First-principles data

PBEsol gives orthorhombic indium orthoniobate (InNbO4) (space group Cmmm) a longest In–X distance (X = first-shell neighbor) of 2.225 Å.

PBE gives tetragonal Nb2FeC2 (space group P4/mbm) an average volume per atom of 11 Å³ per atom.

HSE06@PBE gives orthorhombic K2GeAs2 (space group Ibam) (biaxially strained by +3% in the (001) plane, cell otherwise fixed) a theoretical minimum direct band gap of 1.629 eV.

PBE predicts that face-centered cubic metallic silver (at p = 2.5 GPa) has an average volume per atom of 17 Å³ per atom. Measurements on Ag (Fm-3m) at ambient pressure find a volume of 17.05 Å³/atom (293 K, diffraction).

r2SCAN predicts that hexagonal LaFe3Si2 (space group P6/mmm) (FM spin arrangement) has a density of states N(E) averaged over approximately EF ± 0.4 eV of 0.865 states/eV per atom, a spin polarization near the Fermi level of -24.76 % and a maximum spin magnetic moment on a single atom of 2.206 Bohr magnetons.

BLYP predicts that hexagonal SrAlSn (space group P-6m2) has a density of states N(E) averaged over approximately EF ± 0.2 eV of 0.390 states/eV per atom and an average vF of 6.378 10⁵ m/s.

GW (G₀W₀@PBE) predicts that cubic strontium zirconium trioxide has a theoretical minimum direct band gap of 5.271 eV.

PBEsol predicts that monoclinic InAl2N3 (space group Cm) has a unit-cell edge length a of 11.85 Å, a unit-cell edge length b of 3.237 Å, a lattice parameter c of 7.768 Å, a mass per unit volume of 4.861 g cm⁻³, a mean nearest-neighbor separation of 1.931 Å and a conventional unit cell angle β of 104.8 degrees.

SevenNet-l3i5 (machine-learned potential) gives Cs3BrI2 (space group I4/mmm) (-0.75% biaxial strain in the (001) plane) an average volume per atom of 57 Å³ per atom.

PBE gives tetragonal SnBi (space group I-4m2) an average volume per atom of 32 Å³ per atom.

PBE+D3(BJ) predicts that tetragonal Cs2Pb2Cl3I3 (space group P-4m2) has a conduction-band effective mass of 0.36 m_e.

rev-vdW-DF2 gives trigonal GeBiSb3Te7 (space group P3m1) (biaxially strained by +0.5% in the (0001) plane) a unit-cell edge length a of 4.347 Å, a lattice parameter c of 23.61 Å, a mass per unit volume of 6.621 g cm⁻³, a mean nearest-neighbor separation of 3.049 Å, a shortest Sb–X distance (X in the first shell) of 3.032 Å and a longest Sb–X distance (X = first-shell neighbor) of 3.202 Å.

MACE-MPA-0 (machine-learned potential) predicts that trigonal CaCdFe5Zn5 (space group P3m1) has a wavenumber of the lowest-lying optical phonon at the Brillouin zone centre (negative if imaginary) of 36.01 cm⁻¹.

PBEsol predicts that monoclinic H2CdO2 (space group Cm) (under uniaxial strain of +2% in the [100] direction) has an average volume per atom of 10 Å³ per atom. Experiment gives unstrained H2CdO2 (Cm) a volume of 9.85 Å³/atom (diffraction).

PBE gives tetragonal Sr2ZrNbO6 (space group I4/m) (biaxially strained by +1.2% in the (100) plane) a lattice parameter c of 8.386 Å, a mass per unit volume of 5.418 g cm⁻³, a mean nearest-neighbor separation of 2.175 Å, a shortest O–X distance (X in the first shell) of 2.035 Å, a longest O–X distance (X = first-shell neighbor) of 2.132 Å and a relative change in the (100) interplanar spacing of -0.991 %.

PBEsol gives NdFeNi4 (space group P-6m2) (-3.6% uniaxial strain along [0001]) a density of states N(E) averaged over approximately EF ± 0.2 eV of 2.302 states/eV per atom, a spin polarization near the Fermi level of 35.02 %, a maximum spin magnetic moment on a single atom of 2.853 Bohr magnetons, a strain energy of -5.877 meV per atom and an applied uniaxial stress (σ > 0 for tension) of -8.346 GPa.

GW (G₀W₀@PBE) gives rhombohedral ScGaO3 (space group R3c) (uniaxially strained by -3% along [0001], zero transverse strain) a theoretical minimum direct band gap of 5.890 eV.

PBEsol gives wurtzite magnesium telluride (under uniaxial strain of +3% in the [1-100] direction) a wavenumber of the lowest-lying optical phonon at the Brillouin zone centre (negative if imaginary) of 36.22 cm⁻¹, a mean electronic dielectric constant ε∞ of 5.588 and a long-wavelength refractive index n∞ averaged over polarisation directions of 2.364.

PBEsol predicts that fcc nickel has a density of states N(E) averaged over approximately EF ± 0.2 eV of 1.643 states/eV per atom, an average vF of 2.885 10⁵ m/s, a spin polarization near the Fermi level of -79.76 %, a modulus of rigidity (Hill average) of 107.5 GPa, an E_Hill of 278.5 GPa and an elastic stiffness coefficient c11 of 315.4 GPa. When it is measured, the shear modulus is 78 GPa (fcc), the Young's modulus is 210 GPa (approximate) and the C11 is 250 GPa (298 K).

PBE predicts that rutile (titanium(IV) oxide) (under uniaxial strain of +2.4% in the [001] direction) has an average volume per atom of 11 Å³ per atom. Experimentally, unstrained TiO2 (P42/mnm) has a volume of 10.41 Å³/atom (diffraction).

PBEsol predicts that spinel zinc indate (space group Fd-3m) (under uniaxial strain of +2% in the [110] direction) has an average volume per atom of 13 Å³ per atom.

TPSS gives FeCoB2 (space group Pmc21) a net spin moment of 0.3 μ_B/atom.

PBE gives monoclinic Sc3In2AlN6 (space group C2/m) (biaxially strained by -1.5% in the (001) plane) (remark: doubtful) a harmonic average of the effective mass of holes over crystal directions of 0.471 m_e.

rev-vdW-DF2 predicts that orthorhombic NiZnN2Cl2 (space group Amm2) has a unit-cell edge length a of 3.415 Å, a unit-cell edge length b of 3.294 Å, a lattice parameter c of 16.20 Å, a mass per unit volume of 4.062 g cm⁻³, a mean nearest-neighbor separation of 1.994 Å and a shortest Cl–X distance (X in the first shell) of 1.982 Å.